| compound | space group | system | theory | remark | result | lab value |
|---|---|---|---|---|---|---|
| ZrSiC₂ | #156 | using the TaSiC₂ cell parameters | DFT-PBEsol | - | theoretical E_g (direct) 0.625 eV | - |
| CdZnTe2 | Pmm2 | +1.5% biaxial strain in the (001) plane | PBE0@PBE | - | theoretical E_g (direct) 2.124 eV | - |
| SnAgCa₂ | #38 | - | PBE+D3(BJ) | doubtful: the k-mesh, or the interpolation on it, may be too coarse | N(E) within ~0.2 eV of E_F 0.547 states/eV per atom; ⟨v_F⟩ 4.187 10⁵ m/s | - |
| anatase HfO2 | I41/amd | - | DFT-PBE | - | a-axis lattice constant 4.005 Å; unit-cell edge length c 10.58 Å; mass density 8.238 g/cc; average nearest-neighbor distance 2.066 Å | HfO2 (phase not stated): density = 10 g/cm³ |
| Au | Im-3m | - | DFT-PBEsol | - | atomic volume 17.1 Å3/atom | Au (Fm-3m): volume = 16.88 Å³/atom (293 K, diffraction) |
| Ga3Al4As7 | R3m | R3m order with 14% unlike pairs | DFT-PBE | - | ΔH_f -0.43 eV per atom | - |
| ordered In₀.₅Al₀.₅P₀.₅Sb₀.₅ | #156 | - | DFT-r2SCAN | - | theoretical energy gap 0.46 eV | - |
| WMoO6 | Pmn21 | - | HSE06@PBE | - | theoretical E_g (direct) 3.899 eV | - |
| CuMgO₂ | #38 | - | MACE-MPA-0 (machine-learned potential) | - | lowest zone-centre optic mode frequency (negative when imaginary) 124.3 cm⁻¹ | - |
| GeBi₂Te₄ | - | sheet, ε_biax = +4% in plane | DFT-PBEsol | doubtful | work function φ 5.44 eV | - |
| WSSe | - | sheet | RPBE | - | ionization potential (IP) 5.20 eV | - |
| ordered Na₀.₅Li₀.₅TaO₃ | #155 | - | DFT-HSE06 | - | theoretical energy gap 4.44 eV | - |